* AlInO3 [#160]: DFT-PBEsol formation enthalpy -2.37 eV per atom
* copper monoxide [#186]: DFT-PBEsol volume per atom 11.0 Å^3/atom [observed: CuO (C2/c): volume = 10.13 Å³/atom (diffraction)]
* FeSrCO2 [#123]: PET-OMat-S (machine-learned potential) volume per atom 12.6 Å^3/atom
* AgCuCoTi [#99]: PET-OMat-S (machine-learned potential) (remark: without LO-TO splitting) highest-frequency Γ mode without LO–TO splitting 250 cm⁻¹
* Nb2TaN3 [#12]: DFT-PBEsol formation enthalpy -1.34 eV per atom
* MoSSe [P-6m2], -2% biaxial strain in the (0001) plane: GW (G₀W₀@PBE) calculated smallest direct gap 1.538 eV
* Nb5MoN6 [#65]: SevenNet-0 (machine-learned potential) (remark: without LO-TO splitting) highest-frequency Γ mode without LO–TO splitting 723 cm⁻¹
* Ti2SrSnO6 [#99]: PW91 (remark: doubtful) hole eff. mass (directional harmonic avg.) 0.743 m_0
* GeSi3O8 [#65]: rigid-ion Morse (force field) volume per atom 8.6 Å^3/atom
* bismuth tellurium iodide, free-standing 2D crystal: DFT (LDA) (remark: without LO-TO splitting) highest-frequency Γ mode without LO–TO splitting 164 cm⁻¹
* Sn5CdO6, free-standing 2D crystal: DFT-PBEsol mean nearest-neighbour distance 2.169 Å, thickness d from the bottommost to the topmost atom 2.370 Å, a-axis lattice constant 4.172 Å, length of lattice vector b 10.65 Å, average of the 4 shortest interatomic distances from the Cd site 2.191 Å
* rocksalt hafnium(IV) carbide: DFT (r2SCAN) mean density of states in a window of roughly ±0.2 eV centred on E_F 0.119 states/eV per atom, Voigt–Reuss–Hill shear modulus 199.3 GPa, E_Hill 473.6 GPa, elastic constant C11 536.5 GPa, elastic constant C12 111.9 GPa, elastic constant C44 191.0 GPa [observed: shear modulus = 179 GPa (ceramic, 298 K, self-bonded sintered compact), Young's modulus = 424 GPa (rock salt), C11 = 500 GPa (B1 NaCl, 298 K), C12 = 114 GPa (B1 NaCl, 298 K), C44 = 180 GPa]
* PbMgSe2 [R-3m]: DFT-PBEsol mass per unit volume 6.642 g/cm³, mean nearest-neighbour distance 2.837 Å, a-axis lattice constant 4.074 Å, length of lattice vector c 20.32 Å, average of the 6 shortest interatomic distances from the Mg site 2.770 Å
* NbOS, free-standing 2D crystal: DFT-PBEsol a-axis lattice constant 3.120 Å, mean nearest-neighbour distance 2.205 Å, thickness d from the bottommost to the topmost atom 2.707 Å, d_min(Nb–first shell) 2.082 Å, d_max from Nb to its first coordination shell 2.082 Å
* copper dichloride, free-standing 2D crystal, uniaxially strained in-plane by -3%, normal to a shortest lattice vector: DFT (r2SCAN) highest spin moment of any atom 0.546 μB
* luzonite AlGa3As4 [#215], under 4 GPa pressure: DFT (r2SCAN) lowest zone-centre optic mode frequency (negative when imaginary) 75.92 cm⁻¹, average ε_∞ 10.14
* MoWTe4 [#187]: hybrid DFT (HSE06) calculated smallest direct gap 1.403 eV
* Ni2MnP [#225]: DFT (r2SCAN) volume per atom 11.3 Å^3/atom
* magnesium metaniobate [#136]: DFT-PBE calculated smallest direct gap 2.282 eV [observed: MgNb2O6 (Pbcn): optical gap = 4.2 eV (single crystal, 15 K, optical absorption edge)]
* Sn2GeSi [I212121]: revPBE volume per atom 29.7 Å^3/atom
* Li2P3 [C2/m]: PET-OMat-S+D3(BJ) (machine-learned potential) volume per atom 18.0 Å^3/atom
* FeCu2SSe2 [#156], under uniaxial strain of +1% in the [11-20] direction: PET-OMat-S (machine-learned potential) strain energy per atom -1.298 meV/atom, uniaxial stress (tension positive) 0.509 GPa
* Ni2PtPdO4 [#12], -2.4% biaxial strain parallel to (100): DFT (LDA) mean density of states in a window of roughly ±0.2 eV centred on E_F 0.661 states/eV per atom, strain energy per atom 14.46 meV/atom, average in-plane stress (σ_xx + σ_yy)/2 (tensile > 0) -9.554 GPa
* B2NAs [#115]: HSE03 calculated smallest direct gap 0.480 eV